| Formula | Space group | Functional | Remark | Result | experiment |
|---|---|---|---|---|---|
| Zn₂SeTe | P-4m2 | DFT (LDA) | - | GH 28.17 GPa; E_Hill 73.48 GPa; elastic stiffness c11 107.8 GPa; elastic stiffness c12 29.92 GPa; elastic stiffness c13 50.42 GPa; elastic stiffness c33 85.69 GPa | - |
| CrGeTe₂ | Pnnm | PET-OMat-S (machine-learned potential) | - | GH 19.87 GPa; E_Hill 52.22 GPa | - |
| Pt3Pd2 | C2/m | EAM (force field) | - | GH 65.23 GPa; E_Hill 181.5 GPa | - |
| Y₃InP₃N | P4/mmm | SevenNet-0 (machine-learned potential) | - | GH 42.10 GPa; E_Hill 109.4 GPa; Γ-point frequency of the computational cell's topmost phonon branch 316.3 cm⁻¹; VRH Poisson's ratio 0.300; polycrystalline P-wave velocity 5.556 km s⁻¹; S-wave velocity of the polycrystalline material 2.971 km s⁻¹ | - |
| Co2PtNi9 | P-3m1 | EAM (force field) | - | GH 77.47 GPa; E_Hill 204.8 GPa; elastic stiffness c11 321.8 GPa; elastic stiffness c12 139.7 GPa; elastic stiffness c13 114.8 GPa; elastic stiffness c33 341.2 GPa | - |
| Co₄MnW₃P₄ | Pm | MACE-MPA-0 (machine-learned potential) | - | GH 107.5 GPa; E_Hill 275.9 GPa; Γ-point frequency of the computational cell's topmost phonon branch 410.0 cm⁻¹; energy relative to the composition-weighted average of CoWP and CoMnP in their Pnma forms 7.730 meV atom⁻¹ | - |
| GeSi₄C | Imm2 | PET-OMat-S (machine-learned potential) | - | GH 64.61 GPa; E_Hill 159.8 GPa; VRH Poisson's ratio 0.237; HV (empirical estimate) 9.757 GPa; polycrystalline P-wave velocity 7.710 km s⁻¹; S-wave velocity of the polycrystalline material 4.527 km s⁻¹ | - |
| beta-Y₂Si₂O₇ | - | DFT-PBEsol | - | GH 59.35 GPa; E_Hill 156.6 GPa | shear modulus 65 GPa, Young's modulus 188 GPa (beta (type C), ceramic, 300 K, nanoindentation) |
| Ti₅NbN₆ | C2/m | PET-OMAD-S (machine-learned potential) | - | GH 153.4 GPa; E_Hill 387.9 GPa | - |
| CoNi3Si8 | Pm-3m | PET-OMat-S (machine-learned potential) | - | GH 45.99 GPa; E_Hill 124.9 GPa; energy relative to the composition-weighted average of NiSi₂ and CoSi₂ in their Fm-3m forms -25.04 meV atom⁻¹ | - |
| Ga₂ScAl₃B₂N₈ | Cm | MACE-MPA-0 (machine-learned potential) | - | GH 104.3 GPa; E_Hill 265.2 GPa; Γ-point frequency of the computational cell's topmost phonon branch 798.4 cm⁻¹; VRH Poisson's ratio 0.272; polycrystalline P-wave velocity 8.936 km s⁻¹; S-wave velocity of the polycrystalline material 5.004 km s⁻¹ | - |
| Cd₂Sn₂AsP₃ | C2 | PET-OMAD-S (machine-learned potential) | - | GH 29.00 GPa; E_Hill 74.96 GPa; Γ-point frequency of the computational cell's topmost phonon branch 331.2 cm⁻¹; energy relative to the composition-weighted average of CdSnP₂ and CdSnAs₂ in their I-42d forms 1.670 meV atom⁻¹; VRH Poisson's ratio 0.293; polycrystalline P-wave velocity 4.412 km s⁻¹ | - |
| InBP2 | R3m | MACE-MPA-0 (machine-learned potential) | - | GH 22.46 GPa; E_Hill 61.01 GPa; elastic stiffness c11 84.29 GPa; elastic stiffness c12 42.13 GPa; elastic stiffness c13 76.14 GPa; elastic stiffness c33 180.0 GPa | - |
| Sr₃Ca₅ | I4/mmm | DFT-PBE | doubtful: differences from other cells or methods may come from unequal k-meshes, smearings or other settings | GH 6.28 GPa; E_Hill 16.51 GPa; VRH Poisson's ratio 0.315; polycrystalline P-wave velocity 3.360 km s⁻¹; S-wave velocity of the polycrystalline material 1.746 km s⁻¹; θD from the mean sound velocity 161.6 K | - |
| MoWSi₄ | P4/nmm | DFT-PBE | - | GH 182.8 GPa; E_Hill 425.9 GPa; elastic stiffness c11 400.4 GPa; elastic stiffness c12 118.6 GPa; elastic stiffness c13 90.77 GPa; elastic stiffness c33 508.7 GPa | - |
| YTaMo₃W | R3m | MACE-MPA-0 (machine-learned potential) | - | GH 55.90 GPa; E_Hill 152.1 GPa; Γ-point frequency of the computational cell's topmost phonon branch 196.3 cm⁻¹; energy relative to the composition-weighted average of YTaW₄ and YTaMo₄ in their F-43m forms 2.038 meV atom⁻¹; VRH Poisson's ratio 0.360; polycrystalline P-wave velocity 4.785 km s⁻¹ | - |
| MgCd₂HgTe₄ | Cm | DFT-PBEsol | - | GH 12.75 GPa; E_Hill 34.58 GPa; VRH Poisson's ratio 0.356 | - |
| HfZrSnSe₆ | P312 | PET-OMat-S+D3(BJ) (machine-learned potential) | - | GH 21.75 GPa; E_Hill 54.80 GPa; elastic stiffness c11 97.74 GPa; elastic stiffness c12 34.63 GPa; elastic stiffness c13 15.32 GPa; elastic stiffness c33 46.58 GPa | - |
| In₄GaP₂As₃ | R3m | DFT-PBEsol | doubtful | GH 26.15 GPa; E_Hill 68.62 GPa; elastic stiffness c11 96.89 GPa; elastic stiffness c12 48.43 GPa; elastic stiffness c13 35.19 GPa; elastic stiffness c33 116.0 GPa | - |
| TaNbN₂ | Imm2 | SevenNet-0 (machine-learned potential) | - | GH 152.5 GPa; E_Hill 396.2 GPa; VRH Poisson's ratio 0.299 | - |
| Cd₄ZnSe₅ | I-4m2 | DFT-PBEsol | - | GH 16.86 GPa; E_Hill 45.86 GPa; elastic stiffness c11 81.46 GPa; elastic stiffness c12 33.01 GPa | - |
| Ga₄PAs₂Sb | R3m | PET-MAD-S 1.6 (machine-learned potential) | - | GH 38.53 GPa; E_Hill 95.81 GPa; elastic stiffness c11 118.1 GPa; elastic stiffness c12 36.36 GPa; elastic stiffness c13 29.59 GPa; elastic stiffness c33 132.9 GPa | - |
| Sn₅SiGe₆ | P31m | GFN1-xTB (tight binding) | - | GH 24.22 GPa; E_Hill 64.91 GPa; Γ-point frequency of the computational cell's topmost phonon branch 343.0 cm⁻¹; energy relative to the composition-weighted average of SiGe and SnGe in their P63mc forms -24.21 meV atom⁻¹ | - |
| CdZn₃Se₂STe | Cmm2 | PET-OMat-S (machine-learned potential) | - | GH 23.26 GPa; E_Hill 60.61 GPa; Γ-point frequency of the computational cell's topmost phonon branch 276.9 cm⁻¹; energy relative to the composition-weighted average of CdZn₃Se₃Te and CdZn₃S₃Te in their Pmm2 forms 1.991 meV atom⁻¹ | - |
| Sr₆AlInN₆ | P-6 | PET-OMat-S+D3(BJ) (machine-learned potential) | - | GH 37.89 GPa; E_Hill 94.76 GPa; Γ-point frequency of the computational cell's topmost phonon branch 657.4 cm⁻¹; energy relative to the composition-weighted average of Sr₃AlN₃ and Sr₃InN₃ in their P63/m forms 5.799 meV atom⁻¹ | - |
| SnSiGe2 | P-4m2 | GFN1-xTB (tight binding) | - | GH 27.28 GPa; E_Hill 72.73 GPa; energy relative to the composition-weighted average of SnGe and SiGe in their F-43m forms -32.09 meV atom⁻¹ | - |
| K₃NaSe₂ | P-4m2 | DFT-PBE | - | GH 6.86 GPa; E_Hill 18.21 GPa; Γ-point frequency of the computational cell's topmost phonon branch 164.3 cm⁻¹; energy relative to the composition-weighted average of K₂Se and Na₂Se in their Fm-3m forms 31.32 meV atom⁻¹ | - |
| Hf₄TiSnSiGeO₁₆ | Pmmm | MACE-MPA-0 (machine-learned potential) | - | GH 100.5 GPa; E_Hill 258.1 GPa; Γ-point frequency of the computational cell's topmost phonon branch 791.4 cm⁻¹; VRH Poisson's ratio 0.284; polycrystalline P-wave velocity 6.677 km s⁻¹; S-wave velocity of the polycrystalline material 3.665 km s⁻¹ | - |
| Ag3NbTe3S | R3m | PET-OMAD-S (machine-learned potential) | - | GH 12.42 GPa; E_Hill 31.96 GPa; Γ-point frequency of the computational cell's topmost phonon branch 391.1 cm⁻¹; VRH Poisson's ratio 0.287; polycrystalline P-wave velocity 2.680 km s⁻¹; S-wave velocity of the polycrystalline material 1.466 km s⁻¹ | - |
| Mg₂SiGeO₆ | R3 | rigid-ion Morse (force field) | - | GH 86.35 GPa; E_Hill 226.7 GPa; Γ-point frequency of the computational cell's topmost phonon branch 878.0 cm⁻¹; energy relative to the composition-weighted average of MgGeO₃ and MgSiO₃ in their R32 forms 1.361 meV atom⁻¹; VRH Poisson's ratio 0.313; polycrystalline P-wave velocity 8.574 km s⁻¹ | - |
| AlInGaTe₂S₂ | Pm | PET-OMat-S (machine-learned potential) | - | GH 9.00 GPa; E_Hill 23.84 GPa; Γ-point frequency of the computational cell's topmost phonon branch 339.9 cm⁻¹; VRH Poisson's ratio 0.324; polycrystalline P-wave velocity 2.786 km s⁻¹; S-wave velocity of the polycrystalline material 1.420 km s⁻¹ | - |
| SnSeS | Imma | PET-MAD-S 1.6 (machine-learned potential) | - | GH 25.05 GPa; E_Hill 62.88 GPa; energy relative to the composition-weighted average of SnS₂ and SnSe₂ in their Fd-3m forms 4.010 meV atom⁻¹; VRH Poisson's ratio 0.255; polycrystalline P-wave velocity 3.890 km s⁻¹; S-wave velocity of the polycrystalline material 2.231 km s⁻¹ | - |